crystal & symmetry & theory & remark & result & experimental value \\
\hline
orthorhombic silver copper nitride (AgCuN) & Cmce & PET-OMAD-S (machine-learned potential) & doubtful: it relaxed to a cell whose proportions differ from the given one's by over 8% & shear modulus (Hill average) 23.63 GPa; Young's modulus (Hill average) 66.22 GPa; energy relative to the P63/mmc structure -134.1 meV/atom; Poisson's ratio (Hill average) 0.401; longitudinal speed of sound in a polycrystal 4.153 km/s; transverse speed of sound in a polycrystal 1.687 km/s & - \\
Sc2GeSiO7 & Cm & MACE-MPA-0 (machine-learned potential) & - & shear modulus (Hill average) 59.83 GPa; Young's modulus (Hill average) 158.2 GPa; Poisson's ratio (Hill average) 0.322; longitudinal speed of sound in a polycrystal 7.851 km/s; transverse speed of sound in a polycrystal 4.021 km/s; elastic Debye temperature 580.3 K & - \\
orthorhombic scandium vanadium hydride (ScVH$_{2}$) & Pmmm & PET-MAD-S 1.6 (machine-learned potential) & - & shear modulus (Hill average) 46.37 GPa; Young's modulus (Hill average) 121.6 GPa; Poisson's ratio (Hill average) 0.311; longitudinal speed of sound in a polycrystal 6.544 km/s; transverse speed of sound in a polycrystal 3.428 km/s; elastic Debye temperature 524.6 K & - \\
fcc Ru & - & PET-OMat-S (machine-learned potential) & - & shear modulus (Hill average) 165.1 GPa; Young's modulus (Hill average) 417.0 GPa; energy relative to the hcp structure 116.2 meV/atom; Poisson's ratio (Hill average) 0.263; longitudinal speed of sound in a polycrystal 6.502 km/s; transverse speed of sound in a polycrystal 3.688 km/s & Ru (P63/mmc): shear modulus 172 GPa, Young's modulus 414 GPa (annealed), longitudinal speed of sound 6.534 km/s (298 K); Ru (hcp, P63/mmc): Poisson's ratio 0.25 (298 K, annealed), transverse speed of sound 3740 m/s, or 3.74 km/s \\
CuAu-ordered InGaSb$_{2}$ & - & AM05 & doubtful: the k-mesh, or the interpolation on it, may be too coarse & shear modulus (Hill average) 23.16 GPa; Young's modulus (Hill average) 59.11 GPa; elastic constant C11 75.48 GPa; elastic constant C12 23.93 GPa; Poisson's ratio (Hill average) 0.276; Vickers hardness (empirical estimate) 3.497 GPa & - \\
trigonal SnSSe & P$\bar{3}$m1 & PBE+D3(BJ) & - & shear modulus (Hill average) 21.34 GPa; Young's modulus (Hill average) 53.18 GPa; elastic constant C11 113.7 GPa; elastic constant C12 31.64 GPa; elastic constant C13 15.54 GPa & - \\
orthorhombic tantalum aluminum boride (TaAlB$_{4}$) & Pmmm & MACE-MPA-0 (machine-learned potential) & - & shear modulus (Hill average) 144.6 GPa; Young's modulus (Hill average) 369.7 GPa & - \\
rocksalt MgS & - & PBEsol & - & shear modulus (Hill average) 55.08 GPa; Young's modulus (Hill average) 134.0 GPa; elastic constant C11 154.0 GPa; elastic constant C12 40.96 GPa; elastic constant C44 54.15 GPa & - \\
tetragonal niobium phosphide (NbP) & I4$_{1}$md & MACE-MPA-0 (machine-learned potential) & - & shear modulus (Hill average) 109.0 GPa; Young's modulus (Hill average) 277.0 GPa; elastic constant C11 365.0 GPa; elastic constant C12 146.0 GPa; elastic constant C13 127.9 GPa; elastic constant C33 295.6 GPa & C11 350 GPa (tetragonal non-centrosymmetric, single crystal, 77 K, ultrasound pulse-echo), C33 280 GPa (tetragonal, 1.8 K, ultrasound pulse-echo with density) \\
monoclinic indium gallium aluminum nitride (In$_{4}$GaAlN$_{6}$) & Cm & PET-MAD-S 1.6 (machine-learned potential) & - & shear modulus (Hill average) 73.18 GPa; Young's modulus (Hill average) 189.8 GPa; Poisson's ratio (Hill average) 0.297; Vickers hardness (empirical estimate) 11.05 GPa; longitudinal speed of sound in a polycrystal 6.296 km/s; transverse speed of sound in a polycrystal 3.385 km/s & - \\
tetragonal tin lead germanide (Sn$_{2}$Pb$_{3}$Ge$_{5}$) & I$\bar{4}$m2 & PET-OMat-S (machine-learned potential) & - & shear modulus (Hill average) 21.89 GPa; Young's modulus (Hill average) 55.65 GPa; elastic constant C11 74.53 GPa; elastic constant C12 16.63 GPa; elastic constant C13 30.92 GPa; elastic constant C33 58.49 GPa & - \\
tetragonal hafnium tungsten oxide (HfWO$_{4}$) & P4/mmm & MACE-MPA-0 (machine-learned potential) & - & shear modulus (Hill average) 97.59 GPa; Young's modulus (Hill average) 261.9 GPa; Poisson's ratio (Hill average) 0.342; longitudinal speed of sound in a polycrystal 6.098 km/s; transverse speed of sound in a polycrystal 2.990 km/s; elastic Debye temperature 452.2 K & - \\
trigonal cadmium mercury beryllium telluride (CdHgBe$_{2}$Te$_{4}$) & P3m1 & PET-OMat-S (machine-learned potential) & - & shear modulus (Hill average) 18.17 GPa; Young's modulus (Hill average) 47.65 GPa; elastic constant C11 62.86 GPa; elastic constant C12 27.59 GPa; elastic constant C13 28.17 GPa; elastic constant C33 90.10 GPa & - \\
orthorhombic K$_{2}$La$_{2}$Sb$_{2}$O & Imm2 & MACE-MPA-0 (machine-learned potential) & - & shear modulus (Hill average) 16.66 GPa; Young's modulus (Hill average) 43.14 GPa & - \\
hexagonal chromium molybdenum nitride (CrMoN$_{2}$) & P$\bar{6}$m2 & MACE-MPA-0 (machine-learned potential) & not the ground state & shear modulus (Hill average) 101.3 GPa; Young's modulus (Hill average) 273.7 GPa; elastic constant C11 467.9 GPa; elastic constant C12 239.0 GPa; elastic constant C13 231.7 GPa; elastic constant C33 412.4 GPa & - \\
Sn3Ge8Si3 & Cm & SevenNet-0 (machine-learned potential) & - & shear modulus (Hill average) 14.47 GPa; Young's modulus (Hill average) 39.55 GPa & - \\